DFT results

formula & space group & system & functional & remark & result & experiment \\
\hline
Sc3InGa2N6 & Cm & - & GGA-PBEsol & - & average volume per atom 10.8 Å³/atom & - \\
ZrHfO4 & P-4m2 & - & GGA-PBEsol & - & elastic stiffness c33 325.1 GPa; elastic stiffness c44 29.45 GPa; ν (Hill average) 0.333 & - \\
TaNbP2 & P3m1 & - & DFT-LDA & doubtful & density of states within about 0.2 eV of the Fermi energy 0.408 states/eV per atom & - \\
L12 Ni3Fe & Pm-3m & - & GGA-PBEsol & - & bulk modulus B 223 GPa & - \\
CdHgSTe & P3m1 & +1.2% strain applied along the [0001] axis & AM05 & - & calculated band gap 0.00 eV & - \\
RuNi2Ga & Fm-3m & P = 8 GPa & GGA-PBE & - & magnetic moment 0.27 μB/atom & - \\
SrPd2As2 & I4/mmm & at 8 GPa & DFT-LDA & - & average volume per atom 17.7 Å³/atom & - \\
27R-SiC & R3m & +2% uniaxial strain along [1-100] & GGA-PBEsol & - & average volume per atom 10.5 Å³/atom & unstrained SiC (27-layer polytype, R3m): volume = 10.34 Å³/atom (diffraction) \\
Pd3Si2 & P-6m2 & - & AM05 & - & average volume per atom 15.2 Å³/atom & - \\
half-Heusler MgCuBi & F-43m & +0.75% biaxial strain in the (110) plane & r2SCAN meta-GGA & - & average volume per atom 21.6 Å³/atom & - \\
HfZr3O8 & C222 & - & LAK & doubtful & hole eff. mass (directional harmonic avg.) 1.993 m₀ & - \\
CaTiMoO6 & P312 & - & GGA-PBEsol & - & ΔHf -2.68 eV atom⁻¹ & - \\